DFT results

## Zr2PbB [R-3m]
r2SCAN+rVV10 results
volume: 19.8 Å³/atom

## Al [Im-3m], at 5 GPa
PET-OMat-S (machine-learned potential) results
volume: 16.0 Å³/atom
experiment: Al (Fm-3m) at ambient pressure: volume 16.60 Å³/atom (diffraction)

## Hf4CrCN4 [I4mm]
PBEsol results
volume: 11.1 Å³/atom

## Zn2HgO3 [C2/m]
MACE-MPA-0 (machine-learned potential) results
volume: 12.5 Å³/atom

## Ce2N2Cl5 [Cmmm]
r2SCAN results
volume: 26.9 Å³/atom

## Mg7S5Se2 [R-3m], -0.8% biaxial strain parallel to (0001)
MACE-MPA-0 (machine-learned potential) results
volume: 18.4 Å³/atom

## ordered Zr0.5Ti2.5S4 [Cmmm], -1.5% strain applied along the [001] axis
MACE-MPA-0 (machine-learned potential) results
volume: 16.8 Å³/atom

## Rb2K2AgAuP2 [Pm], -1.5% biaxial strain parallel to (010)
PBEsol results
volume: 28.3 Å³/atom

## ordered ZnS0.6Se0.4 [R3m], -1.5% strain applied along the [0001] axis
r2SCAN results
volume: 20.6 Å³/atom

## ZrCu2Pb [P6_3/mmc]
OFR2 results
volume: 17.3 Å³/atom

## Sc5SiSe4S [C2/m], -1% biaxial strain parallel to (001)
PET-OMAD-S (machine-learned potential) results
volume: 20.6 Å³/atom

## Co3Ge2S2 [R-3m]
MACE-MPA-0 (machine-learned potential) results
volume: 14.1 Å³/atom

## C18H8B2N4O4 [P-1]
CHGNet 0.3.0+D3(BJ) (machine-learned potential) results
volume: 10.5 Å³/atom
experiment: volume 11.64 Å³/atom (173 K, diffraction)

## ordered Mg2Sn0.25Si0.75O4 [Pm]
PBEsol results
volume: 10.8 Å³/atom

## Ni2Cu2InSb [P-6m2]
SOGGA results
volume: 14.0 Å³/atom

## C10H2I2O2S2 [P2_1/c], 6 GPa
r2SCAN+D4 results
volume: 12.8 Å³/atom
experiment: C10H2I2O2S2 (P21/c) at ambient pressure: volume 16.37 Å³/atom (93 K, diffraction)

## GaCu2Ag [P4/mmm]
PET-OMat-S (machine-learned potential) results
volume: 14.2 Å³/atom

## SrSb4O6Br2 [I4/mmm], +0.75% biaxial strain parallel to (001)
r2SCAN+D3(BJ)-ATM results
volume: 18.0 Å³/atom

## B2PAs [P3m1], +2.4% biaxial strain in the (0001) plane
SCAN results
volume: 13.2 Å³/atom

## Zr4AuHgC2 [P-6m2]
MS-B86bl results
volume: 17.4 Å³/atom

## Cs4AuI2Cl [P-1]
r2SCAN results
volume: 52.6 Å³/atom

## Ta2CoCu [I4/mmm]
HSE06 results
volume: 14.5 Å³/atom

## ordered Sc0.5Ga1.5NAs [Cm], 3 GPa
PBEsol results
volume: 16.4 Å³/atom

## HfSi3C4 [Amm2], Imm2 ordering, 42% unlike pairs
GFN1-xTB (tight binding) results
volume: 12.5 Å³/atom

## TaMoCo4Al2 [P4/mmm], -0.75% biaxial strain in the (001) plane
EAM (force field) results
volume: 13.7 Å³/atom

## Mg2VSb3 [Cmcm]
SevenNet-l3i5 (machine-learned potential) results
volume: 28.0 Å³/atom

## Mg4Ge3Se5Te2 [R3m], -1% biaxial strain in the (0001) plane
PBEsol results
volume: 22.1 Å³/atom

## MoIr2Co [Cmcm], +1.5% biaxial strain parallel to (001)
r2SCAN results
volume: 13.7 Å³/atom

## CdSbO2F [P2_1/m], -2% strain applied along the [010] axis
rev-vdW-DF2 results
volume: 15.7 Å³/atom

## ordered In0.5Al0.5Se [I-42d], 1 GPa
r2SCAN results
volume: 26.9 Å³/atom

## PdCu2In2 [R-3m]
HSE06 results
volume: 16.4 Å³/atom

## Hf3Co2Ag3 [P-62m]
MS-B86bl results
volume: 16.8 Å³/atom